{"compound": "(101) Ti4TaV surface", "space_group": "C2/m", "method": "r²SCAN", "surface energy [J/m^2]": 1.96}
{"compound": "CaTa2Ir2", "space_group": "I4/mmm", "method": "r²SCAN", "average volume per atom [Å^3/atom]": 20.6}
{"compound": "V2Ru3Si", "space_group": "Cmmm", "method": "r²SCAN", "density ρ [g/cc]": 9.20, "energy above the lowest-energy combination of other phases [meV per atom]": 23, "cohesive energy per atom [eV/atom]": 6.00, "DOS(E_F) [per eV per atom]": 0.53}
{"compound": "BaLaO", "space_group": "P4/nmm", "method": "r²SCAN", "remark": "the magnetic order is undecided", "net magnetic moment μ [μB per atom]": 0.23}
{"compound": "Ag16Cu8RuO4(PO4)7", "space_group": "P1", "method": "r²SCAN", "average volume per atom [Å^3/atom]": 12.8}
{"compound": "LaAu2AlGe", "space_group": "P4/nmm", "method": "r²SCAN", "net magnetic moment μ [μB per atom]": 0.00}
{"compound": "TiMo2B2", "space_group": "P4/mbm", "method": "r²SCAN", "bulk elastic modulus [GPa]": 280}
{"compound": "HgCd2O3", "space_group": "Immm", "method": "r²SCAN", "bulk elastic modulus [GPa]": 143}
{"compound": "Fe5Ge2", "space_group": "R-3m", "method": "r²SCAN", "density ρ [g/cc]": 8.12, "energy above the lowest-energy combination of other phases [meV per atom]": 81, "cohesive energy per atom [eV/atom]": 4.43, "DOS(E_F) [per eV per atom]": 0.47}
{"compound": "Ba3W2O9", "space_group": "R-3c", "method": "HSE", "average volume per atom [Å^3/atom]": 15.0, "experiment": "volume = 14.80 Å³/atom (diffraction)"}
{"compound": "(221) BaPdSi surface", "space_group": "P2_13", "method": "r²SCAN", "surface energy [J/m^2]": 0.97}
{"compound": "BaGa2SiS6", "space_group": "P1", "method": "HSE", "net magnetic moment μ [μB per atom]": 0.00}